| Crystal | Space group | Case | Functional | Remark | Result | experiment |
|---|---|---|---|---|---|---|
| GaAl<sub>3</sub>P<sub>2</sub>Sb<sub>2</sub> | P-4m2 | +1% biaxial strain in the (001) plane | r²SCAN+D3(BJ) | - | atomic volume 24.4 Å^3/atom | - |
| lithium bismuth telluride Li<sub>3</sub>BiTe<sub>3</sub> | R3c | - | PET-MAD-S 1.6+D3(BJ) (machine-learned potential) | - | frequency of the lowest Γ-point optical mode (negative values denote imaginary frequencies) 24.47 cm^-1 | - |
| Ge<sub>2</sub>N<sub>2</sub>O | Cmc2<sub>1</sub> | -0.5% uniaxial strain along [001] | PBEsol | - | atomic volume 13.9 Å^3/atom | unstrained Ge2N2O (Cmc21): volume 13.68 Å³/atom (diffraction) |
| NiAs-type CrSb | P63/mmc | at 5 GPa | PBEsol | without LO-TO splitting | highest phonon wavenumber at q = 0 (without LO–TO splitting) 295 cm^-1 | - |
| caesium silver antimony bromide (Cs<sub>2</sub>AgSbBr<sub>6</sub>) | Fm-3m | on the lattice of Cs2AgSbI6 | PBE0@PBE | - | calculated minimum direct band gap 3.246 eV | - |
| magnesium zinc oxide Mg<sub>3</sub>Zn<sub>2</sub>O<sub>5</sub> | R-3m | -3% biaxial strain in the (0001) plane | MACE-MPA-0+D3(BJ) (machine-learned potential) | - | total energy per atom referenced to zero strain 20.07 meV per atom; avg. in-plane stress (+ = tension) -11.56 GPa | - |
| Mn-Co-Ni compound Mn<sub>2</sub>CoNi | Pmmm | - | MEAM (force field) | - | atomic volume 11.5 Å^3/atom | - |
| indium gallium aluminum phosphide In<sub>2</sub>GaAl<sub>3</sub>P<sub>6</sub> | Cm | - | GFN1-xTB (tight binding) | - | bulk modulus B 70 GPa | - |
| strontium niobium oxide SrNbO<sub>3</sub> | P4/mbm | - | PBEsol | - | electronic density of states near the Fermi level (within about 0.2 eV) 0.248 states/eV per atom | - |
| Mo3Cr3Si2 | R32 | -1.5% uniaxial strain along [0001] | CHGNet 0.3.0 (machine-learned potential) | - | atomic volume 13.3 Å^3/atom | - |
| IrNi2CuAl2 | P-4m2 | - | PBEsol | - | density 7.938 g/cm^3; ⟨d<sub>NN</sub>⟩ 2.431 Å; unit-cell edge length a 4.148 Å; lattice constant c 5.192 Å; mean bond length between the Ni site and its 10 nearest neighbours 2.671 Å | - |
| β-trigermanium tetranitride | - | -1% uniaxial strain along [0001] | PET-MAD-S 1.6 (machine-learned potential) | - | atomic volume 12.2 Å^3/atom | - |
| PbCl2 | - | sheet, +1% uniaxial strain along a shortest lattice vector, other dimensions held | PBEsol | - | CBM depth below vacuum 4.30 eV | - |
| Ta-V compound Ta<sub>3</sub>V | P2/m | +0.8% biaxial strain in the (001) plane | PET-OMAD-S (machine-learned potential) | - | total energy per atom referenced to zero strain 0.830 meV per atom; avg. in-plane stress (+ = tension) 0.975 GPa | - |
| niobium aluminum arsenide Nb<sub>6</sub>AlAs | Pm-3 | on the lattice of Nb6AlSb | WC | - | electronic density of states near the Fermi level (within about 0.2 eV) 1.307 states/eV per atom | - |
| β-quartz germanium(IV) oxide | - | - | PBE | - | atomic volume 16.9 Å^3/atom | GeO2 (P42/mnm): volume 9.26 Å³/atom (diffraction) |
| gallium aluminum phosphide GaAlP<sub>2</sub> | Cm | -0.75% uniaxial strain along [010] | PBE | - | atomic volume 20.8 Å^3/atom | - |
| MoReC2Se2 | P2/m | - | PBE | - | electronic density of states near the Fermi level (within about 0.2 eV) 0.382 states/eV per atom | - |
| titanium cobalt palladium germanide Ti<sub>3</sub>CoPd<sub>2</sub>Ge<sub>3</sub> | Amm2 | +2.25% shear strain between [010] and [001] | optB86b-vdW | - | calculated E<sub>g</sub> 0.00 eV | - |
| cubic boron monophosphide | - | - | r²SCAN+rVV10 | - | effective mass of electrons 0.30 m0 | electron mass 0.67 m_e (zincblende, 300 K) |
| indium aluminum phosphide InAl<sub>2</sub>P<sub>3</sub> | P3m1 | - | PBE | - | calculated minimum direct band gap 1.730 eV | - |
| MnGaSe<sub>2</sub>Cl | P2/m | - | LDA | not the ground state | electronic density of states near the Fermi level (within about 0.2 eV) 0.294 states/eV per atom; spin polarization around the Fermi energy 17.64 %; max. atomic spin moment m<sub>s</sub> 4.271 μ_B | - |
| copper scandium oxide (CuScO<sub>2</sub>) | P6<sub>3</sub>/mmc | on the lattice of CuGaO2 | r²SCANh | - | calculated E<sub>g</sub> 3.16 eV | unstrained CuScO2 (phase not stated): optical gap 3.3 eV |
| RbLuAsI | R3m | at 2 GPa | PBEsol | - | unit-cell edge length a 4.184 Å; lattice constant c 24.50 Å; density 6.201 g/cm^3; ⟨d<sub>NN</sub>⟩ 2.970 Å; smallest first-neighbour distance of lutetium 2.696 Å; longest Lu–X distance (X = first-shell neighbor) 2.696 Å | - |